Calculated properties

- Cu4TiTe4 (P-43m): r²SCANh computed band gap 1.7 eV
- Cr5Si (Cmmm): r²SCAN net magnetic moment 0.0 μB/atom
- Sc3CO2 (C2/m): r²SCAN surface energy of the lowest termination of the easiest face 1.35 J/m²
- Cd2Zn (P-3m1): r²SCAN+rVV10 formation energy 0.1 eV/atom
- La8Ta6SiTeO32 (P1): r²SCANh density 7.45 g/cm³, energy above competing phases 38 meV/atom
- Ca16Si3Sb2Te7 (Pm): HSE06 computed least direct gap 0.97 eV, computed band gap with spin-orbit coupling 0.97 eV
- RbSb (P212121): r²SCAN+rVV10 formation energy -0.6 eV/atom; vs experiment: formation enthalpy = -100 kJ/mol (298.15 K, National Bureau of Standards selected value)
- Zn2SnGeN4 (Pc): r²SCAN+rVV10 density 6.39 g/cm³, cohesive energy 4.03 eV/atom
- Na2Zn5S6 (P-4m2): HSE06 computed least direct gap 3.16 eV
- Mg6MoTe35O78 (P1): r²SCAN (remark: the magnetic order is undecided) net magnetic moment 0.0 μB/atom
- Bi2Se3 (P6_3mc): vdW-DF3-opt2 volume 29 Å³/atom; vs experiment: Bi2Se3 (R-3m): volume = 28.38 Å³/atom (diffraction)
- Y7SnN7 (P4/mmm): r²SCAN mean surface energy of the equilibrium shape 0.55 J/m², share of the equilibrium shape on its main form of face 65 %, flatness of the equilibrium shape 3.85, elongation of the equilibrium shape 1, sphericity of the equilibrium shape 0.66, formation energy of a 5 nm particle -1.656 eV per atom
- CaHf7O15 (P1): an estimate of Ce³⁺'s light (PBEsol ΔSCF and a learned potential's force constants, scaled to measurement) estimated energy of Ce³⁺'s 5d-4f emission 2.61 eV
- Pb5Ir3O14 (R-3m): r²SCAN formation energy -1.1 eV/atom
- cubic Cu3N: HSE06 formation energy 0.2 eV/atom; vs experiment: formation enthalpy = 17.8 kcal/mol (298 K)
- Ga4GeAs3 (P-43m): r²SCAN volume 23 Å³/atom
- SrTh5Sb3 (I4/mmm): r²SCAN+rVV10 flatness of the equilibrium shape 1.58, share of the equilibrium shape on its main form of face 41 %, mean surface energy of the equilibrium shape 0.98 J/m², formation energy of a 5 nm particle -0.505 eV per atom, sphericity of the equilibrium shape 0.88
- BaSr2TiO5 (P4/ncc), (101) surface: r²SCAN+U ionization energy 4.5 eV
- AcNi2As2 (P2_1/m), (30-1) slab, no spin: r²SCAN surface energy 1.0 J/m2
- Ba3Ca2As3 (P6_3/mcm), (0001) slab: r²SCAN adsorption energy of whole NH3 in r2SCAN -0.90 eV
- MgTa6O16 (Pm): r²SCAN formation energy -3.1 eV/atom
- Cu2ZnSnTeSe3 (Cm): the study of doping limits (r²SCAN+rVV10, against HSE06's band edges) n-type doping limit below the conduction-band bottom 0.26 eV, p-type doping limit above the valence-band top -0.14 eV, lower doping limit -0.14 eV
- Y2GaAlO6 (P21/c): r²SCAN, of the electrons alone, at long wavelengths refractive index 1.997, birefringence 0.032
- Pa2Ni8CuSi (Pmmm), interstitial helium atom: r²SCAN binding energy of one added He atom -2.02 eV, volume that one added He atom takes up 4.9 Å³, change of the cell's net moment with one He atom added 0.00 μB
- W2Mo7Se4S62 (C2): HSE06+D3 net magnetic moment 0.0 μB/atom
- chalcopyrite MgSiP2 (I-42d): HSE06 computed least direct gap 1.99 eV, density 2.28 g/cm³, energy above competing phases -68 meV/atom; vs experiment: band gap = 2.03 eV (chalcopyrite), density = 2.3 g/cm³ (chalcopyrite, 298 K, X-ray)
- Na4Fe5O10 (P-1), (1-20) surface: r²SCAN+U+rVV10 ionization energy 4.8 eV
- Cu2Si2As2SeS (Pm): r²SCAN density 4.65 g/cm³, energy above competing phases 2 meV/atom, cohesive energy 3.85 eV/atom
- Na2SiO3 (Cmc21): PBEsol bulk modulus 64 GPa
- Lu27In7ZrN35 (R3), (10-11) surface: r²SCAN surface energy 1.8 J/m2
- Ni3Te4 (P-3m1): r²SCAN bulk modulus 49 GPa
- SnV4O12 (P-1): HSE06 computed least direct gap 3.66 eV, computed band gap with spin-orbit coupling 3.65 eV